compound & space group & case & theory & remark & cell volume per atom [Å³ per atom] & measured \\
\hline
CsRbNiC2 & P-6m2 & - & MS0 & - & 26.2 & - \\
BaSrMnZn2As2O2 & I4mm & - & SevenNet-0 (machine-learned potential) & - & 19.3 & - \\
Al$_{6}$NiRu$_{5}$ & Cmmm & - & DFT (r2SCAN) & - & 13.0 & - \\
MnCo2InN & P4/mmm & - & DFT (PBEsol) & doubtful & 10.9 & - \\
MnPd & P4/mmm & +2% biaxial strain in the (001) plane & DFT (PBEsol) & not the ground state & 14.5 & unstrained MnPd (P4/mmm): volume 14.84 Å³/atom (diffraction) \\
ordered Pt$_{2}$AgIn$_{0.5}$Ga$_{0.5}$ & P4/mmm & +1% biaxial strain in the (001) plane & DFT (r2SCAN) & - & 16.2 & - \\
AlCuTe$_{2}$ & Ama2 & - & hybrid DFT (HSE06) & - & 27.7 & - \\
Ba2MnP2O8 & C2/m & -1.6% biaxial strain in the (001) plane & hybrid DFT (HSE06) & - & 16.2 & unstrained Ba2MnP2O8 (P21/c): volume 14.89 Å³/atom (diffraction) \\